First-principles data

Calculations on Co6SnTeSe (No. 107) (no spin) with PBEsol yield an electronic DOS in a window of about ±0.4 eV centered on the Fermi energy of 1.420 states/eV per atom and a total energy with respect to the ferromagnetically initialised solution of 18.72 meV per Co atom.
Calculations on NbV2Ge6 (C222) (-2.25% biaxial strain in the (010) plane, other dimensions held) with SevenNet-0 (machine-learned potential) yield an E_strained − E_unstrained of 18.42 meV/atom and a half-trace of the in-plane stress tensor (compression negative) of -9.112 GPa.
With HSE06, we obtain for MoO3 (No. 63) (+1% uniaxial strain along [010]) a computed electronic band gap of 1.10 eV. In the lab, unstrained MoO3 (α, orthorhombic) shows a band gap of 3.0 eV (bulk, approximate value).
Calculations on Mn6FeGaO2 (No. 225) with vdW-DF-cx yield a total magnetic moment per atom of 1.87 μB/atom.
With LDA, we obtain for Ti2Ag2CoCuAl2 (No. 115) a second-order elastic constant C33 of 178.8 GPa, a second-order elastic constant C44 of 68.27 GPa, a polycrystalline Poisson's ratio ν (Hill average) of 0.395, a vL (polycrystal) of 5.368 km/s, an aggregate shear-wave velocity VS of 2.237 km/s and a θD^el of 312.9 K.
Calculations on Zr4AlCdC2 (No. 187) with WC yield an electronic DOS in a window of about ±0.2 eV centered on the Fermi energy of 0.593 states/eV per atom.
Calculations on Na3ClBr2 (No. 164) with r²SCAN yield a hole eff. mass (directional harmonic avg.) of 1.178 m0, a Hill shear modulus of 14.54 GPa, a VRH-averaged elastic modulus E of 36.27 GPa, a second-order elastic constant C11 of 42.27 GPa and a second-order elastic constant C12 of 13.47 GPa.
With SCAN, we obtain for CrCo2Ge (Fm-3m) an electronic DOS in a window of about ±0.2 eV centered on the Fermi energy of 0.448 states/eV per atom, an average electron speed at the Fermi level of 2.954 10⁵ m/s, a near-EF spin polarization of 96.19 % and a highest spin magnetic moment among all atomic sites of 2.206 μB.
Calculations on Na6CrS4 (P63mc) (spins ferromagnetic) with PBEsol yield a ΔHf of -0.92 eV per atom.
With r²SCAN, we obtain for Ni5Sn2 (No. 123) an electronic DOS in a window of about ±0.2 eV centered on the Fermi energy of 0.433 states/eV per atom, a Hill shear modulus of 54.37 GPa, a VRH-averaged elastic modulus E of 146.2 GPa, a second-order elastic constant C11 of 191.0 GPa, a second-order elastic constant C12 of 128.9 GPa and a second-order elastic constant C13 of 142.7 GPa.
With r²SCAN, we obtain for Cs2Cu2SnTe4 (C222) a median energy of optical excitations of 3.208 eV.
With PBEsol, we obtain for Gd2Sn2O7 (Fd-3m) a computed electronic band gap of 2.76 eV. In the lab, it shows a band gap of 4.9 eV (experimental value quoted from Pei et al.).
With PBEsol, we obtain for Zr3Pt4P4 (No. 121) (remark: doubtful) an ε(0) of 20.6.
Calculations on Lu3GeS2 (C2/c) with PBEsol yield a ΔHf of -1.65 eV per atom.
Calculations on Ba2IrO6 (No. 225) with r²SCAN (remark: doubtful) yield a shortest O–neighbor distance in the first coordination shell of 1.865 Å and a largest O–ligand distance in the first coordination shell of 1.865 Å.
Calculations on Sc4SeS4 (C2/m) with v2-sregTM yield an electronic DOS in a window of about ±0.2 eV centered on the Fermi energy of 0.458 states/eV per atom.
With r2SCAN+rVV10, we obtain for Ti7W6O30 (No. 143) an electronic DOS in a window of about ±0.4 eV centered on the Fermi energy of 0.272 states/eV per atom.
Calculations on Mg4PdHg2 (R-3m) (on the lattice of Mg4PdZn2) with HISS yield a computed electronic band gap of 0.00 eV.
Calculations on Al7As4Sb3 (No. 146) (+0.8% uniaxial strain along [0001]) with PBEsol yield a hole eff. mass (directional harmonic avg.) of 0.213 m0, an E_strained − E_unstrained of 0.520 meV/atom and an axial stress under uniaxial loading (tensile positive) of 0.859 GPa.
With HSE06+D3(BJ), we obtain for ZrSnSe2Te2 (No. 10) (on the lattice of TiSnSe2Te2) a computed electronic band gap of 0.00 eV.
With rev-vdW-DF2, we obtain for PbTe (P63mc) a computed electronic band gap of 0.00 eV. In experiments on PbTe (rock salt, Fm-3m), the band gap is 0.31 eV (300 K).
With PBEsol, we obtain for Fe3Ni5 (P4/mmm) (at 6 GPa) an electronic DOS in a window of about ±0.2 eV centered on the Fermi energy of 0.791 states/eV per atom, a near-EF spin polarization of -38.10 % and a highest spin magnetic moment among all atomic sites of 2.465 μB.
With GFN1-xTB (tight binding), we obtain for 27H-SiC (+0.5% biaxial strain in the (0001) plane) a computed electronic band gap of 2.25 eV. In experiments on unstrained SiC (α, P63mc), the band gap is 3.03 eV.
Calculations on Co3Pb (Cmcm) with PET-OMat-S (machine-learned potential) (remark: without LO-TO splitting) yield a highest-frequency Γ mode without LO–TO splitting of 249 cm^-1.